{"compound": "MgZnTi2O6", "space_group": "C2/c, monoclinic", "method": "PBEsol", "remark": "doubtful", "CBM effective mass [mₑ]": 2.54}
{"compound": "antifluorite Li2Te", "space_group": "Fm-3m, cubic", "method": "vdW-DF-C09", "calculated band-gap energy [eV]": 2.9}
{"compound": "B2 MgLu", "space_group": "Pm-3m", "expt.": "volume = 25.33 Å³/atom (diffraction)", "method": "PBEsol", "mean atomic volume [Å3/atom]": 25}
{"compound": "MnFeAl2", "space_group": "P4/mmm, tetragonal", "system": "uniaxial [100] strain of -1%", "method": "PBE", "electronic density of states near the Fermi level (within about 0.2 eV) [states/eV per atom]": 0.778, "mean Fermi speed [10⁵ m/s]": 2.692, "spin polarization P close to the Fermi level [%]": -59.53, "largest atomic spin magnetic moment [Bohr magnetons]": 2.221}
{"compound": "GeSi2", "space_group": "I-4m2, tetragonal", "method": "MACE-MPA-0 (machine-learned potential)", "mean atomic volume [Å3/atom]": 21}
{"compound": "In4P3As", "space_group": "Cm, monoclinic", "system": "+1% (010) biaxial strain", "method": "PBEsol", "mean atomic volume [Å3/atom]": 26}
{"compound": "CaSnO3", "space_group": "Pm-3m, cubic", "system": "same cell size and shape as SrSnO3", "method": "PBEsol", "CBM effective mass [mₑ]": 0.20}
{"compound": "WMoO6", "space_group": "P4mm, tetragonal", "system": "+1% (001) biaxial strain", "method": "PBE", "mean atomic volume [Å3/atom]": 15}